DFT results

| formula | space group | system | functional | result | experiment |
|---|---|---|---|---|---|
| Ga2 In4 La1 Pt1 | P4/mmm | - | DFT (r2SCAN) | lattice constant a 4.591 Å; unit-cell edge length c 8.683 Å; D_calc 8.462 g/cm^3; ⟨dNN⟩ 2.759 Å; shortest center-to-vertex distance in the Ga coordination polyhedron 2.394 Å; first-shell Ga bond distance (max.) 2.394 Å | - |
| 1T-NbS2 | - | +1% axial strain in the [11-20] direction | r2SCAN+D3(BJ) | lattice constant a 3.368 Å; unit-cell edge length c 5.856 Å; D_calc 4.506 g/cm^3; ⟨dNN⟩ 2.470 Å; shortest center-to-vertex distance in the S coordination polyhedron 2.470 Å; first-shell S bond distance (max.) 2.475 Å | NbS2 (P-3m1): a = 3.42, c = 5.938 Å (film, 293 K, synchrotron powder XRD); unstrained NbS2 (phase not stated): density 4.4 g/cm³ |
| CmCl3 | P6_3/m | - | DFT-PBEsol | lattice constant a 7.340 Å; unit-cell edge length c 4.122 Å; D_calc 6.103 g/cm^3; ⟨dNN⟩ 2.826 Å; shortest bond length from curium to its first coordination sphere 2.826 Å; distance from curium to its farthest first-shell neighbor 2.897 Å | - |
| Al2 Cd2 Se3 Te2 | P-3m1 | - | HSE06+D3 | lattice constant a 4.111 Å; unit-cell edge length c 16.80 Å; D_calc 5.204 g/cm^3; ⟨dNN⟩ 2.546 Å; shortest center-to-vertex distance in the Al coordination polyhedron 2.296 Å; first-shell Al bond distance (max.) 2.296 Å | - |